DFT results

When monoclinic PbTi2O6 [C2/m] is calculated with hybrid DFT (HSE06), the lattice thermal conductivity along the most conductive direction at 300 K from the Boltzmann transport equation with HSE06 is 6.84 W/(m·K).

We ran hybrid DFT (HSE06) on monoclinic Y3BiS6 [P2_1/m] (temperature: 300) and found that its lattice thermal conductivity along the most conductive direction at 300 K from the Boltzmann transport equation with HSE06 is 2.78 W/(m·K), its Tr(κL)/3 of the isotope-pure crystal at 300 K from the phonon Boltzmann equation with HSE06 is 1.82 W/(m·K), its proportion of heat-carrying phonon scattering due to 4-phonon interactions at 300 K (Peierls-Boltzmann equation, HSE06 hybrid functional) is 7.8 %, its HSE06 BTE mean free path Λ50 at 50% thermal conductivity accumulation at 300 K is 9.2 nm, its lattice thermal conductivity κa at 300 K (Boltzmann transport, HSE06 hybrid functional) is 1.31 W/(m·K) and its lattice thermal conductivity along the b axis at 300 K from the Boltzmann transport equation with HSE06 is 2.78 W/(m·K).

We ran hybrid DFT (HSE06) on rhombohedral Sc6WO12 [R-3] and found that its lattice thermal conductivity along the most conductive direction at 300 K from the Boltzmann transport equation with HSE06 is 6.73 W/(m·K).

We ran hybrid DFT (HSE06) on Sr2CuTeO6 [I4/m] (temperature: 300) (remark: without scattering by spins) and found that its lattice thermal conductivity along the most conductive direction at 300 K from the Boltzmann transport equation with HSE06 is 2.24 W/(m·K), its Tr(κL)/3 of the isotope-pure crystal at 300 K from the phonon Boltzmann equation with HSE06 is 2.08 W/(m·K), its lattice thermal conductivity κa at 300 K (Boltzmann transport, HSE06 hybrid functional) is 2.24 W/(m·K), its lattice thermal conductivity along the b axis at 300 K from the Boltzmann transport equation with HSE06 is 2.24 W/(m·K) and its phonon thermal conductivity along c at 300 K from Boltzmann transport calculations with the HSE06 hybrid functional is 1.76 W/(m·K).

We ran hybrid DFT (HSE06) on Rh2O3 [R-3c] (temperature: 300) and found that its lattice thermal conductivity along the most conductive direction at 300 K from the Boltzmann transport equation with HSE06 is 86.10 W/(m·K), its Tr(κL)/3 of the isotope-pure crystal at 300 K from the phonon Boltzmann equation with HSE06 is 82.78 W/(m·K), its proportion of heat-carrying phonon scattering due to 4-phonon interactions at 300 K (Peierls-Boltzmann equation, HSE06 hybrid functional) is 1.6 %, its HSE06 BTE mean free path Λ50 at 50% thermal conductivity accumulation at 300 K is 210.2 nm, its lattice thermal conductivity κa at 300 K (Boltzmann transport, HSE06 hybrid functional) is 81.02 W/(m·K) and its lattice thermal conductivity along the b axis at 300 K from the Boltzmann transport equation with HSE06 is 81.02 W/(m·K).

We ran hybrid DFT (HSE06) on rhombohedral InAlAs2 [R3m] and found that its lattice thermal conductivity along the most conductive direction at 300 K from the Boltzmann transport equation with HSE06 is 28.70 W/(m·K).

We ran hybrid DFT (HSE06) on tetragonal CuMg2GaS4 [I-42m] and found that its lattice thermal conductivity along the most conductive direction at 300 K from the Boltzmann transport equation with HSE06 is 5.88 W/(m·K).

When orthorhombic germanium monoxide [P2_12_12_1] is calculated with hybrid DFT (HSE06), the lattice thermal conductivity along the most conductive direction at 300 K from the Boltzmann transport equation with HSE06 is 2.85 W/(m·K) and the increase in lattice thermal conductivity on isotopic purification at 300 K (HSE06) is 1.57 %.

We ran hybrid DFT (HSE06) on rhombohedral magnesium hafnate [R3c] and found that its lattice thermal conductivity along the most conductive direction at 300 K from the Boltzmann transport equation with HSE06 is 13.19 W/(m·K).

When Ba5Ta4O15 [P-3m1] is calculated with hybrid DFT (HSE06), the lattice thermal conductivity along the most conductive direction at 300 K from the Boltzmann transport equation with HSE06 is 3.01 W/(m·K).

We ran hybrid DFT (HSE06) on Cu2HgSnTe3Se [Cm] (temperature: 300) (remark: k-mesh untested) and found that its lattice thermal conductivity along the most conductive direction at 300 K from the Boltzmann transport equation with HSE06 is 2.44 W/(m·K), its Tr(κL)/3 of the isotope-pure crystal at 300 K from the phonon Boltzmann equation with HSE06 is 2.17 W/(m·K), its lattice thermal conductivity κa at 300 K (Boltzmann transport, HSE06 hybrid functional) is 2.43 W/(m·K), its lattice thermal conductivity along the b axis at 300 K from the Boltzmann transport equation with HSE06 is 2.15 W/(m·K) and its phonon thermal conductivity along c at 300 K from Boltzmann transport calculations with the HSE06 hybrid functional is 2.15 W/(m·K).

When orthorhombic Mg2ZnS3 [Cmc2_1] (temperature: 300) is calculated with hybrid DFT (HSE06), the lattice thermal conductivity along the most conductive direction at 300 K from the Boltzmann transport equation with HSE06 is 15.88 W/(m·K), the Tr(κL)/3 of the isotope-pure crystal at 300 K from the phonon Boltzmann equation with HSE06 is 14.76 W/(m·K), the proportion of heat-carrying phonon scattering due to 4-phonon interactions at 300 K (Peierls-Boltzmann equation, HSE06 hybrid functional) is 9.0 %, the HSE06 BTE mean free path Λ50 at 50% thermal conductivity accumulation at 300 K is 102.6 nm, the lattice thermal conductivity κa at 300 K (Boltzmann transport, HSE06 hybrid functional) is 12.82 W/(m·K) and the lattice thermal conductivity along the b axis at 300 K from the Boltzmann transport equation with HSE06 is 13.81 W/(m·K).

We ran hybrid DFT (HSE06) on rhombohedral CdSnF6 [R-3] and found that its lattice thermal conductivity along the most conductive direction at 300 K from the Boltzmann transport equation with HSE06 is 1.38 W/(m·K).

We ran hybrid DFT (HSE06) on triclinic SrMgFe(PO4)2 [P-1] (temperature: 300) (remark: without scattering by spins) and found that its lattice thermal conductivity along the most conductive direction at 300 K from the Boltzmann transport equation with HSE06 is 1.26 W/(m·K), its Tr(κL)/3 of the isotope-pure crystal at 300 K from the phonon Boltzmann equation with HSE06 is 1.12 W/(m·K), its lattice thermal conductivity κa at 300 K (Boltzmann transport, HSE06 hybrid functional) is 1.21 W/(m·K), its lattice thermal conductivity along the b axis at 300 K from the Boltzmann transport equation with HSE06 is 1.21 W/(m·K) and its phonon thermal conductivity along c at 300 K from Boltzmann transport calculations with the HSE06 hybrid functional is 0.95 W/(m·K).

We ran hybrid DFT (HSE06) on tetragonal Ag2CuSbS4 [I-42m] (temperature: 300) and found that its lattice thermal conductivity along the most conductive direction at 300 K from the Boltzmann transport equation with HSE06 is 1.12 W/(m·K), its Tr(κL)/3 of the isotope-pure crystal at 300 K from the phonon Boltzmann equation with HSE06 is 1.07 W/(m·K), its proportion of heat-carrying phonon scattering due to 4-phonon interactions at 300 K (Peierls-Boltzmann equation, HSE06 hybrid functional) is 32.0 %, its HSE06 BTE mean free path Λ50 at 50% thermal conductivity accumulation at 300 K is 23.2 nm, its lattice thermal conductivity κa at 300 K (Boltzmann transport, HSE06 hybrid functional) is 1.12 W/(m·K) and its lattice thermal conductivity along the b axis at 300 K from the Boltzmann transport equation with HSE06 is 1.12 W/(m·K).

When monoclinic CaSc2Te4 [P2/m] (temperature: 300) is calculated with hybrid DFT (HSE06), the lattice thermal conductivity along the most conductive direction at 300 K from the Boltzmann transport equation with HSE06 is 4.83 W/(m·K), the Tr(κL)/3 of the isotope-pure crystal at 300 K from the phonon Boltzmann equation with HSE06 is 3.77 W/(m·K), the proportion of heat-carrying phonon scattering due to 4-phonon interactions at 300 K (Peierls-Boltzmann equation, HSE06 hybrid functional) is 7.1 %, the HSE06 BTE mean free path Λ50 at 50% thermal conductivity accumulation at 300 K is 24.2 nm, the lattice thermal conductivity κa at 300 K (Boltzmann transport, HSE06 hybrid functional) is 4.12 W/(m·K) and the lattice thermal conductivity along the b axis at 300 K from the Boltzmann transport equation with HSE06 is 4.83 W/(m·K).

When orthorhombic CuInSeS [I2_12_12_1] is calculated with hybrid DFT (HSE06), the lattice thermal conductivity along the most conductive direction at 300 K from the Boltzmann transport equation with HSE06 is 5.86 W/(m·K) and the increase in lattice thermal conductivity on isotopic purification at 300 K (HSE06) is 0.44 %.

When tetragonal MgCdSe2 [P-4m2] (temperature: 300) is calculated with hybrid DFT (HSE06), the lattice thermal conductivity along the most conductive direction at 300 K from the Boltzmann transport equation with HSE06 is 8.72 W/(m·K), the Tr(κL)/3 of the isotope-pure crystal at 300 K from the phonon Boltzmann equation with HSE06 is 8.54 W/(m·K), the proportion of heat-carrying phonon scattering due to 4-phonon interactions at 300 K (Peierls-Boltzmann equation, HSE06 hybrid functional) is 18.9 %, the HSE06 BTE mean free path Λ50 at 50% thermal conductivity accumulation at 300 K is 94.8 nm, the lattice thermal conductivity κa at 300 K (Boltzmann transport, HSE06 hybrid functional) is 8.72 W/(m·K) and the lattice thermal conductivity along the b axis at 300 K from the Boltzmann transport equation with HSE06 is 8.72 W/(m·K).

When wurtzite CdTe [P63mc] (temperature: 300) is calculated with hybrid DFT (HSE06), the lattice thermal conductivity along the most conductive direction at 300 K from the Boltzmann transport equation with HSE06 is 6.20 W/(m·K), the Tr(κL)/3 of the isotope-pure crystal at 300 K from the phonon Boltzmann equation with HSE06 is 5.74 W/(m·K), the proportion of heat-carrying phonon scattering due to 4-phonon interactions at 300 K (Peierls-Boltzmann equation, HSE06 hybrid functional) is 26.1 %, the HSE06 BTE mean free path Λ50 at 50% thermal conductivity accumulation at 300 K is 141.4 nm, the lattice thermal conductivity κa at 300 K (Boltzmann transport, HSE06 hybrid functional) is 5.40 W/(m·K) and the lattice thermal conductivity along the b axis at 300 K from the Boltzmann transport equation with HSE06 is 5.40 W/(m·K). As measured, CdTe (F-43m) has a thermal conductivity of 7.5 W/(m K) (300 K).

When beta-platinum dioxide is calculated with hybrid DFT (HSE06), the lattice thermal conductivity along the most conductive direction at 300 K from the Boltzmann transport equation with HSE06 is 116.75 W/(m·K).

We ran hybrid DFT (HSE06) on olivine-type Mg2SiSe4 (temperature: 300) and found that its lattice thermal conductivity along the most conductive direction at 300 K from the Boltzmann transport equation with HSE06 is 3.75 W/(m·K), its Tr(κL)/3 of the isotope-pure crystal at 300 K from the phonon Boltzmann equation with HSE06 is 2.71 W/(m·K), its proportion of heat-carrying phonon scattering due to 4-phonon interactions at 300 K (Peierls-Boltzmann equation, HSE06 hybrid functional) is 6.1 %, its HSE06 BTE mean free path Λ50 at 50% thermal conductivity accumulation at 300 K is 30.9 nm, its lattice thermal conductivity κa at 300 K (Boltzmann transport, HSE06 hybrid functional) is 1.83 W/(m·K) and its lattice thermal conductivity along the b axis at 300 K from the Boltzmann transport equation with HSE06 is 2.36 W/(m·K).

When orthorhombic Hg2ZnSe3 [Imm2] (temperature: 300) is calculated with hybrid DFT (HSE06) (remark: k-mesh untested), the lattice thermal conductivity along the most conductive direction at 300 K from the Boltzmann transport equation with HSE06 is 1.66 W/(m·K), the Tr(κL)/3 of the isotope-pure crystal at 300 K from the phonon Boltzmann equation with HSE06 is 1.31 W/(m·K), the lattice thermal conductivity κa at 300 K (Boltzmann transport, HSE06 hybrid functional) is 1.66 W/(m·K), the lattice thermal conductivity along the b axis at 300 K from the Boltzmann transport equation with HSE06 is 1.07 W/(m·K) and the phonon thermal conductivity along c at 300 K from Boltzmann transport calculations with the HSE06 hybrid functional is 1.19 W/(m·K).

We ran hybrid DFT (HSE06) on orthorhombic Lu2ZrO5 [Cmcm] (temperature: 300) and found that its lattice thermal conductivity along the most conductive direction at 300 K from the Boltzmann transport equation with HSE06 is 14.19 W/(m·K), its Tr(κL)/3 of the isotope-pure crystal at 300 K from the phonon Boltzmann equation with HSE06 is 12.08 W/(m·K), its proportion of heat-carrying phonon scattering due to 4-phonon interactions at 300 K (Peierls-Boltzmann equation, HSE06 hybrid functional) is 5.1 %, its HSE06 BTE mean free path Λ50 at 50% thermal conductivity accumulation at 300 K is 89.5 nm, its lattice thermal conductivity κa at 300 K (Boltzmann transport, HSE06 hybrid functional) is 12.87 W/(m·K) and its lattice thermal conductivity along the b axis at 300 K from the Boltzmann transport equation with HSE06 is 9.09 W/(m·K).

We ran hybrid DFT (HSE06) on monoclinic Cu2ZrSe3 [C2/m] (temperature: 300) and found that its lattice thermal conductivity along the most conductive direction at 300 K from the Boltzmann transport equation with HSE06 is 1.37 W/(m·K), its Tr(κL)/3 of the isotope-pure crystal at 300 K from the phonon Boltzmann equation with HSE06 is 1.08 W/(m·K), its proportion of heat-carrying phonon scattering due to 4-phonon interactions at 300 K (Peierls-Boltzmann equation, HSE06 hybrid functional) is 22.4 %, its HSE06 BTE mean free path Λ50 at 50% thermal conductivity accumulation at 300 K is 21.2 nm, its lattice thermal conductivity κa at 300 K (Boltzmann transport, HSE06 hybrid functional) is 1.04 W/(m·K) and its lattice thermal conductivity along the b axis at 300 K from the Boltzmann transport equation with HSE06 is 1.37 W/(m·K).